First-principles data

formula & space group & system & experimental value & functional & remark & result \\
\hline
AsAuSb & P2$_{1}$3 & - & - & r²SCAN & - & K$_{0}$ 90 GPa \\
CS$_{14}$ & R$\bar{3}$m & - & - & optB88-vdW & - & hole eff. mass (directional harmonic avg.) 3.103 mₑ \\
Pb5SnS5Te & P3m1 & -1.5% biaxial strain in the (0001) plane, other dimensions held & - & OFR2 & - & DOS within ~0.4 eV of E$_{F}$ 0.061 states/eV per atom \\
Ba$_{2}$CoO$_{6}$Ru & Fm$\bar{3}$m & - & - & r²SCAN & - & net magnetic moment μ 0.69 μB/atom \\
K$_{3}$NaNb$_{4}$O$_{12}$ & Im$\bar{3}$m & under biaxial strain of -1.2% in the (111) plane & - & PET-OMat-S (machine-learned potential) & - & E$_{strained}$ − E$_{unstrained}$ 3.640 meV atom⁻¹; direction-averaged in-plane stress σ$_{ip}$ (positive for tension) -3.688 GPa \\
CHN$_{5}$O$_{3}$ & Cc & - & volume 11.22 Å³/atom (173 K, diffraction) & vdW-DF2 & - & V/N 11.4 Å³ per atom \\
HKO$_{2}$Si & Cmcm & - & - & r²SCAN & doubtful & lattice parameter b 9.445 Å \\
Au$_{2}$Bi$_{2}$SbSn & Cm & under an applied pressure of 2 GPa & - & optPBE-vdW & doubtful: the k-mesh, or the interpolation on it, may be too coarse & DOS within ~0.2 eV of E$_{F}$ 0.360 states/eV per atom \\
AgAuCu$_{8}$ & P2/m & - & - & r²SCAN+SOC & - & calculated electronic band gap 0.00 eV \\
Co$_{2}$MnSn & Fm$\bar{3}$m & - & volume 13.57 Å³/atom (diffraction) & rSCAN & - & V/N 13.1 Å³ per atom \\
Zr2GaB & R-3m & - & - & r²SCAN & - & DOS within ~0.2 eV of E$_{F}$ 0.429 states/eV per atom; average electron speed at the Fermi level 5.031 10⁵ m/s \\
AlMnNbNi & F$\bar{4}$3m & - & - & OFR2 & - & DOS within ~0.2 eV of E$_{F}$ 0.799 states/eV per atom; average electron speed at the Fermi level 2.792 10⁵ m/s \\
CrHfN$_{4}$Ti$_{2}$ & R3m & under an applied pressure of 6 GPa & - & GGA-PBEsol & - & lattice parameter along the a axis 3.024 Å; lattice constant c 28.53 Å; ρ$_{calc}$ 8.428 g/cm³; mean NN distance 2.095 Å; shortest Ti–neighbor distance in the first coordination shell 2.099 Å; longest Ti–neighbour distance in the first coordination sphere 2.122 Å \\
CoIr$_{2}$W & I4/mmm & - & - & GGA-PBEsol & - & V/N 13.6 Å³ per atom \\
Ag$_{2}$GeHgTe$_{4}$ & Pmn2$_{1}$ & - & - & MACE-MPA-0 (machine-learned potential) & - & V/N 33.6 Å³ per atom \\
CoNi$_{6}$Pd & P$\bar{6}$m2 & - & - & r²SCAN & - & net magnetic moment μ 0.85 μB/atom \\